TiBr2Cl (No. 38), under biaxial strain of +0.5% in the (100) plane by rev-vdW-DF2 (remark: doubtful: the gap is so narrow that the bands may be crossed or inverted) => computed minimum vertical band gap 0.126 eV
monoclinic ZrO2 by vdW-DF2 => computed minimum vertical band gap 3.532 eV [experimental value: smallest direct gap 5.3 eV (monoclinic, electron energy loss spectroscopy)]
Sr2BiNbO6 (C2/m) by HSE06 hybrid DFT => computed minimum vertical band gap 3.155 eV
Zn3HfSe2Br6 (P21/c) by HSE06 hybrid DFT => computed minimum vertical band gap 3.300 eV
YLuH2O2S2 (No. 6) by SCAN => computed minimum vertical band gap 3.506 eV
SrPbTeO6 (No. 149) by QSGW => computed minimum vertical band gap 5.032 eV
Ca2Si3O8 (No. 12), under biaxial strain of +0.5% in the (001) plane by HSE06 hybrid DFT => computed minimum vertical band gap 6.607 eV, optical transition energy (median) 14.84 eV, strain energy per atom 0.317 meV per atom, mean biaxial stress (tension positive) 1.208 GPa
SnCdSe2 (P3m1) by GW (G0W0@HSE06) => computed minimum vertical band gap 1.381 eV
tetragonal SrTiO3 (No. 140), under biaxial strain of -1% in the (001) plane by DFT-LDA => computed minimum vertical band gap 1.998 eV [experimental value: unstrained SrTiO3 (perovskite, I4/mcm): band gap 3.26 eV (single crystal, 3 K, optical absorption)]
ordered Mg0.25Zn0.75Se0.5Te0.5 (No. 35) by MN12-L => computed minimum vertical band gap 1.407 eV
AgGaSe2 (No. 72) by DFT-LDA => computed minimum vertical band gap 1.402 eV [experimental value: AgGaSe2 (I-42d): band gap 1.83 eV]
HfPtS4 (No. 1), external pressure of 3 GPa by r2SCAN+D3(BJ) => computed minimum vertical band gap 0.917 eV
Li2NbVS4 (P-6m2) by r2SCAN0 => computed minimum vertical band gap 1.610 eV
Al2STe2 (No. 12) by r2SCAN+D3(BJ) => computed minimum vertical band gap 2.341 eV
LaCdPS (R-3m), +3.6% shear strain between [0001] and [1-100] by DFT (PBEsol) => computed minimum vertical band gap 0.780 eV
Ag2MgSnSTe3 (No. 9), in the Ag2CdSnSTe3 lattice by WC (remark: doubtful: the gap is so narrow that the bands may be crossed or inverted) => computed minimum vertical band gap 0.107 eV
Hf2ZrGeO8 (No. 12) by HSE06 hybrid DFT => computed minimum vertical band gap 4.058 eV, orientationally averaged effective hole mass (harmonic average) 1.937 m₀
ordered Cd0.5Zn0.5Te (No. 33) by HSE06 hybrid DFT => computed minimum vertical band gap 1.847 eV
C18H10Cl2O2Se2 (No. 2), external pressure of 4 GPa by HSE06+D3 => computed minimum vertical band gap 1.637 eV
PdPbF6 (No. 166) by r2SCANh => computed minimum vertical band gap 3.243 eV
GaAl4BP6 (No. 156) by r2SCAN meta-GGA => computed minimum vertical band gap 1.167 eV
C4H9PO4Se (Pc) by r2SCAN+D3(BJ) => computed minimum vertical band gap 4.128 eV
SnPt3S8 (No. 12), under biaxial strain of -1.2% in the (100) plane by DFT-LDA => computed minimum vertical band gap 1.036 eV
SO2 (No. 41) by HSE12s => computed minimum vertical band gap 5.374 eV, orientationally averaged effective hole mass (harmonic average) 2.055 m₀
C7H7IN2S (No. 2), external pressure of 2 GPa by r2SCAN+D4 => computed minimum vertical band gap 3.261 eV
C16H16N2S4 (P-1) by r2SCAN+D3(BJ) => computed minimum vertical band gap 2.097 eV
NaAlSSe (R3m) by TASK => computed minimum vertical band gap 4.221 eV
CdAl4As2P2S (No. 6), under biaxial strain of +0.75% in the (001) plane by HSEsol => computed minimum vertical band gap 2.270 eV
HgZnSeTe (P-4m2) by HSE06 hybrid DFT => computed minimum vertical band gap 0.722 eV
C6Al2Cl10N2S4 (No. 2), external pressure of 1 GPa by GLLB-SC => computed minimum vertical band gap 1.449 eV
NbS3-I, [100], [010] shear strain component = +1.5% by r2SCAN+D3(BJ) => computed minimum vertical band gap 0.793 eV [experimental value: unstrained NbS3 (type II, P21/m): band gap 0.38 eV (Peierls gap 2Δ of the charge-density-wave state)]
PbCd6Te7 (R3m) by HSE06 hybrid DFT => computed minimum vertical band gap 1.621 eV